intermetallic TiTa2W2Cr in #12, +2.4% axial strain in the [100] direction | SevenNet-l3i5 (machine-learned potential) | volume per atom 16.5 Å³/atom
ZrRuN2 in R-3m, -1.5% uniaxial strain along [11-20] | DFT (PBEsol) | volume per atom 10.3 Å³/atom
tin silicide SnSi4 in #160 | MACE-MPA-0 (machine-learned potential) | volume per atom 23.3 Å³/atom
defect chalcopyrite CdAl2Te4, biaxially strained by +3% in the (001) plane | DFT (LDA) | volume per atom 31.2 Å³/atom
tungsten molybdenum nitride WMoN2 in #156 | DFT (PBEsol) | volume per atom 9.9 Å³/atom
open-framework silicon (Si24) | DFT (LDA) | volume per atom 21.1 Å³/atom [experiment: Si (Fd-3m): volume 20.02 Å³/atom (298 K, diffraction)]
scandium niobium hydride ScNbH2 in #47 | MACE-MPA-0 (machine-learned potential) | volume per atom 11.6 Å³/atom
cobalt nickel cadmium carbide Co3Ni3Cd2C2 in #99, biaxially strained by +1% in the (110) plane | DFT (PBE) | volume per atom 11.5 Å³/atom
zirconium titanate in #115 | DFT (LDA) | volume per atom 10.1 Å³/atom
Bi2RuFeO6 in R3 | DFT (PBEsol) | volume per atom 12.1 Å³/atom
GeSi5C6 in #157 | GFN1-xTB (tight binding) | volume per atom 11.5 Å³/atom
LiGeSi in #160 | PET-OMAD-S (machine-learned potential) | volume per atom 18.4 Å³/atom
intermetallic TiIn2 in #139 | WC | volume per atom 20.6 Å³/atom
intermetallic Mn2Co3Pd3 in #115 | DFT (PBE) | volume per atom 13.4 Å³/atom
intermetallic PtNi3Al4 in #6, +2% axial strain in the [010] direction | DFT (PBE) | volume per atom 13.2 Å³/atom
titanium dioxide in #62 | PET-OMat-S (machine-learned potential) | volume per atom 17.1 Å³/atom [experiment: TiO2 (P42/mnm): volume 10.41 Å³/atom (diffraction)]
magnesium cadmium zinc telluride MgCd2Zn2Te5 in #44, biaxially strained by +1% in the (001) plane | PET-OMAD-S (machine-learned potential) | volume per atom 31.7 Å³/atom
MnNi in Amm2, +2% uniaxial strain along [010] | DFT (PBEsol) | volume per atom 10.8 Å³/atom [experiment: unstrained MnNi (P4/mmm): volume 11.89 Å³/atom (diffraction)]
tin monoselenide in #194 | rev-vdW-DF2 | volume per atom 27.7 Å³/atom [experiment: SnSe (Fm-3m): volume 27.27 Å³/atom (diffraction)]
Ga2PAs in #156 | DFT (PBEsol) | volume per atom 21.3 Å³/atom
L12 NiAu3, +1.5% axial strain in the [110] direction | DFT (PBEsol) | volume per atom 15.7 Å³/atom
cobalt platinum nickel silicide CoPtNi2Si4 in #6, biaxially strained by +1% in the (010) plane | GFN1-xTB (tight binding) (remark: doubtful: it relaxed to a cell whose proportions differ from the given one's by over 8%) | volume per atom 14.0 Å³/atom
Ti7C3N4 in #107 | PET-MAD-S 1.6 (machine-learned potential) | volume per atom 9.8 Å³/atom
titanium ruthenium iron oxide Ti2RuFeO6 in #146 | DFT (PBE) | volume per atom 10.5 Å³/atom